First-principles data

crystal  symmetry  case  experiment  theory  remark  result
orthorhombic tridymite (SiO2)  C2221  -0.8% uniaxial strain along [100]  unstrained SiO2 (P42/mnm): highest zone-centre phonon = 966.2 cm⁻¹ (Raman)  PBEsol  without LO-TO splitting  highest zone-center phonon frequency 1233 cm⁻¹
Nb₃Ta₃CN₂  P3m1, no. 156  -  -  r2SCAN  -  resistivity at 300 K 30.6 μΩ cm
InMgCa  P4/nmm, no. 129  pressurized to 2 GPa  -  r2SCAN+SOC  -  density of states within about 0.2 eV of the Fermi level 0.382 states/eV per atom
In2Al3N5  R-3m  +1% uniaxial strain along [11-20]  -  PBEsol  -  computed smallest direct gap 2.317 eV
InAl3TeSe3  Cm  -  -  r2SCAN+D3(BJ)  -  computed band gap 1.40 eV
ZnMg₃STe₃  R3m, no. 160  -  -  PBEsol  -  volume 29.1 Å³ per atom
ZnRu₂W  Fm-3m, no. 225  -  -  r2SCAN  -  lattice constant a 6.077 Å; density 13.36 g/cm³; mean distance to the nearest neighbour 2.632 Å
AgY₂Ge  Amm2, no. 38  -  -  r2SCAN  without LO-TO splitting  highest zone-center phonon frequency 179 cm⁻¹
SnAg₂GeBr₆  R3, no. 146  -  -  PBEsol  without LO-TO splitting  highest zone-center phonon frequency 165 cm⁻¹
Hg₃MgS₄  P-43m, no. 215  -  -  HSE06  -  formation energy -0.57 eV per atom
Al₂AsSb  R-3m, no. 166  -  -  PET-OMAD-S (machine-learned potential)  -  bulk modulus 71 GPa
Ta₃Ti  P4/mmm, no. 123  -  -  PBEsol+DMFT  -  largest lasting moment of a d shell in the paramagnet 0.260 μB; largest instantaneous moment of a d shell 1.626 μB; mass enhancement of the quasiparticles 1.083